* α-tin monoxide (P4/nmm, tetragonal), (001)-plane biaxial strain: -2.25%, cell clamped out of plane: PBE+D3 density of states within about 0.2 eV of the Fermi level 0.047 states/eV per atom, energy relative to the unstrained cell 10.02 meV/atom, mean in-plane stress, positive in tension -3.958 GPa
* TaSi2 (tantalum disilicide) (P6222, hexagonal), constrained to the TaGe2 lattice: r2SCAN+SOC density of states within about 0.2 eV of the Fermi level 0.348 states/eV per atom
* Mg4Ag3Au (Im-3m, cubic), biaxially strained by -1.5% in the (001) plane: vdW-DF density of states within about 0.2 eV of the Fermi level 0.284 states/eV per atom
* SiSe2 (silicon diselenide) (P6222, hexagonal): PBE volume 33 Å³/atom; vs experiment: SiSe2 (Ibam): volume = 28.28 Å³/atom (diffraction)
* Sn2GeSi3N8 (Pm, monoclinic), -3.6% [001] uniaxial strain, lateral dimensions fixed: PBE mean electron mass 0.34 m_e
* BaCaRu2O6 (Amm2): revTPSS net moment 0.4 μB/atom
* Bi2Te3 (bismuth telluride) (R-3m, rhombohedral), biaxially strained by -1% in the (0001) plane: GFN1-xTB (tight binding) energy relative to the unstrained cell 0.797 meV/atom, mean in-plane stress, positive in tension -0.428 GPa
* In4AsSb3 (P-4m2, tetragonal): PET-MAD-S 1.6 (machine-learned potential) elastic constant C44 29.94 GPa, Poisson's ratio (Hill average) 0.292, Vickers hardness (empirical estimate) 3.385 GPa, longitudinal speed of sound in a polycrystal 3.683 km/s, transverse speed of sound in a polycrystal 1.997 km/s, elastic Debye temperature 206.4 K
* cubic perovskite KZnF3 (Pm-3m), -2.4% uniaxial strain along [001]: MACE-MPA-0 (machine-learned potential) volume 14 Å³/atom; vs experiment: unstrained KZnF3 (Pm-3m): volume = 13.29 Å³/atom (diffraction)
* FeSe (iron selenide) (P63/mmc, hexagonal): LDA net moment 1.0 μB/atom
* MgCu2 (I4/mmm, tetragonal), +1.5% uniaxial strain parallel to [100]: PW91 calculated band gap 0.0 eV; vs experiment: unstrained MgCu2 (Fd-3m): band gap = 0 eV (a metal, no gap)
* BaCaGa4O8 (Imm2, orthorhombic), biaxially strained by +1% in the (001) plane: HSE06@PBE calculated smallest direct gap 4.903 eV
* InGa3SeS3 (P3m1, trigonal): r2SCAN+D3(BJ) (remark: doubtful: it includes the strain energy of another functional's geometry) energy of formation -0.7 eV/atom
* BaPbSr2Hf4O12 (I4/mmm): PBE volume 14 Å³/atom
* rhombohedral SbI3 (R-3), -0.5% biaxial strain in the (0001) plane: rev-vdW-DF2 calculated band gap 2.0 eV; vs experiment: unstrained SbI3 (R-3): band gap = 2.1 eV (single crystal, 295 K, optical absorption)
* ZnS (P3m1): r2SCAN volume 20 Å³/atom; vs experiment: ZnS (10-layer polytype, P63mc): volume = 19.76 Å³/atom (diffraction)